FeMo<sub>2</sub>S<sub>4</sub> (space group C2/c, #15) was studied in r2SCAN, where its largest atomic magnetic moment equals 3.18 μ_B, its μ<sub>0M</sub> equals 0.00 T and its FM stabilisation energy against the most favourable competing order equals -102 meV per magnetic atom. In the lab, FeMo2S4 (Cc) shows an ordered moment of 3.16 μB (for Fe, at a low temperature, by neutron diffraction, on a powder).
C<sub>3</sub>UZr<sub>2</sub> (space group Immm, #71) was studied in phonons alone in PBEsol, at 300 K, where its electron mean free path at 300 K equals 9.4 nm.